First-principles data

When a neutral gallium vacancy in rhombohedral GaAlO$_3$ (#161) (40-atom cell, from the pure elements) is calculated with LDA (remark: doubtful: it includes the strain energy of another functional's geometry), the formation energy is 9.3 eV.

We ran LDA on Cs2SnBr3Cl3 (Fmm2) and found that its computed band gap is 1.2 eV.

When CsCl-type RuSi(110) (12.4 Å film) is calculated with LDA (remark: doubtful: it includes the strain energy of another functional's geometry), the surface energy is 2.0 J/m2.

We ran r2SCAN on the (010) surface of AuSe (C2/m) (7.5 Å film) and found that its density of states within about 0.2 eV of the Fermi level is 0.298 states/eV per atom.

When PdTe2 (C2/m) is calculated with MACE-MPA-0 (machine-learned potential), the volume is 25 Å³/atom. Experiment gives PdTe2 (P-3m1) a volume of 23.90 Å³/atom (113 K, diffraction).

We ran PBEsol on monoclinic ordered Ga$_{0.6}$Al$_{0.4}$P (#8) (remark: doubtful) and found that its mean electron effective mass is 0.35 m_e.

We ran PBE on trigonal WTaC(11$\bar{2}$0) (#156) (7.7 Å film) and found that its density of states within about 0.2 eV of the Fermi level is 0.719 states/eV per atom.

When the (001) surface of rock-salt AgCl (Fm-3m) (14.0 Å film) is calculated with PBE, the surface energy is 0.1 J/m2.

When zinc-blende GaAs(110) (10.2 Å film) is calculated with LDA, the ionization energy is 5.1 eV. Experimentally, the (110) surface of GaAs (F-43m) has an ionisation energy of 5.56 eV ((110) face).

When a neutral arsenic-on-iron antisite defect in tetragonal Fe$_2$SrAs$_2$ (#139) (25-atom cell, from the pure elements) is calculated with PBEsol, the formation energy is 2.5 eV.

When a (100) film of HfO$_2$ (about 7 Å thick) is calculated with PBEsol, the lattice constant a is 3.552 Å, the lattice constant b is 5.131 Å, the mean distance to the nearest neighbour is 2.005 Å and the height between the outermost atoms is 5.669 Å.

We ran r2SCAN on trigonal Hg$_3$STe$_2$ (#156) and found that its volume is 32 Å³/atom.